DFT results

Within optB88-vdW, Ag2BiPd3 in No. 65 is found to have a volume of 18.1 Å³ per atom. Within DFT-r2SCAN, delafossite copper aluminum oxide in No. 166 (-2% axial strain in the [0001] direction) is found to have a volume of 9.8 Å³ per atom. Measurements on unstrained CuAlO2 (R-3m) find a volume of 10.04 Å³/atom (diffraction). Within MACE-MPA-0 (machine-learned potential), Fe3Ni8Rh in No. 12 is found to have a volume of 11.5 Å³ per atom. Within DFT-r2SCAN, CaMn2O5 in Pmmn (remark: not the ground state) is found to have a volume of 10.4 Å³ per atom. AlCoGe in No. 74 was studied in DFT-r2SCAN, where its volume equals 14.5 Å³ per atom. Within MACE-MPA-0 (machine-learned potential), Mg2Sb4Sr3 in No. 12 is found to have a volume of 32.5 Å³ per atom. Within DFT-HSE06, zirconium silicate in No. 141 (biaxially strained by -1% in the (110) plane) is found to have a volume of 10.8 Å³ per atom. In experiments on unstrained ZrSiO4 (I41/amd), the volume is 10.86 Å³/atom (diffraction). Within DFT-r2SCAN, InMo3O9 in No. 183 is found to have a volume of 14.3 Å³ per atom.